ordered CaTiSn0.5Si0.5O5 (C2), (010) in-plane biaxial strain of +1.5% by r²SCAN (remark: without LO-TO splitting) -> top zone-centre optical mode 921 cm-1
AuCuBa2O4 (P4/mmm), (100) in-plane biaxial strain of -3% by r²SCAN -> atomic volume 16.2 Å^3/atom
rhombohedral boron nitride, -1% [11-20] uniaxial strain by r2SCAN+rVV10 (remark: without LO-TO splitting) -> top zone-centre optical mode 1393 cm-1; vs lab value: unstrained BN (rhombohedral, ABC stacking, R3m): highest zone-centre phonon = 1366 cm⁻¹ (powder, Raman spectroscopy)
SnSi2Ge3 (I-4m2), +2% [001] uniaxial strain by r²SCAN -> atomic volume 23.8 Å^3/atom
Cu2Ir3La (P6/mmm) by GGA-PBEsol -> theoretical VBM–CBM gap 0.00 eV
SnLiNaO3 (C2) by r²SCAN (remark: doubtful: the cell and its end members may not have kept one structure) -> E_mix (ref. Na2SnO3 and Li2SnO3, both C2/c) 42.22 meV per atom
VFeF6 (R-3), +1% biaxial strain in the (0001) plane by HSE (remark: doubtful) -> theoretical VBM–CBM gap 2.46 eV
NbOClBr2 (C2) by r2SCAN+D3(BJ)-ATM (remark: without LO-TO splitting) -> top zone-centre optical mode 653 cm-1
BaSbSi (P-6m2), lattice parameters set to BaGeSi values by AM05 (remark: doubtful) -> Fermi velocity averaged over the Fermi surface 7.113 10⁵ m/s
Ta2Se3 (P2_1/m), (100) in-plane biaxial strain of +1.2% by MACE-MPA-0 (machine-learned potential) -> strain energy 2.722 meV per atom, average in-plane stress (σ_xx + σ_yy)/2 (tensile > 0) 1.750 GPa
NbBiPb2O6 (C2/m) by r²SCAN -> E_f -1.86 eV atom⁻¹
GaIrTiZn (F-43m) by HSE -> E_f -0.64 eV atom⁻¹
IrRh2Co (I-4m2) by rMS-RPBEl -> magnetic moment per atom 0.62 μ_B/atom
Pt (I4/mmm) by DFT-LDA -> near-Fermi-level density of states (DOS, window half-width ≈ 0.2 eV) 1.066 states/eV per atom, Fermi velocity averaged over the Fermi surface 6.838 10⁵ m/s
CaVZnF6 (P312), +3.6% biaxial strain in the (0001) plane by LDA+U -> largest single-site spin moment (m_max) 2.636 Bohr magnetons
NbP2 (C2/m), -1% biaxial strain in the (001) plane by SCAN+rVV10 -> strain energy 3.396 meV per atom, average in-plane stress (σ_xx + σ_yy)/2 (tensile > 0) -3.323 GPa
AgBa2P (R3m) by DFT-LDA -> hole effective mass m_h* harmonically averaged over directions 0.739 m0, G_Hill 13.83 GPa, polycrystalline Young's modulus (Hill) 36.15 GPa, elastic stiffness c11 46.60 GPa, elastic stiffness c12 25.77 GPa
Al5PtCu4 (P4/mmm) by MACE-MPA-0 (machine-learned potential) -> lowest optical-branch frequency at the BZ center (negative for an imaginary mode) 61.65 cm-1
InHg2CuSe4 (I-4), (001) in-plane biaxial strain of +1% by vdW-DF-C09 -> lowest optical-branch frequency at the BZ center (negative for an imaginary mode) 20.01 cm-1
VCs2I3F (Immm) by GGA-PBEsol -> E_f -1.50 eV atom⁻¹
HPbSeCl (C2/m) by r2SCAN+rVV10 (remark: without LO-TO splitting) -> top zone-centre optical mode 2386 cm-1
rock-salt vanadium carbide (Fm-3m), shear strain of +1.12% between the [110] and [001] directions by PET-OMat-S (machine-learned potential) (remark: without LO-TO splitting) -> top zone-centre optical mode 565 cm-1
CdZnSeTe (R3m), +1.6% biaxial strain in the (10-10) plane by SCAN+rVV10 -> atomic volume 28.6 Å^3/atom
Ge6Se5Te (C2/m) by PET-OMAD-S (machine-learned potential) (remark: without LO-TO splitting) -> top zone-centre optical mode 172 cm-1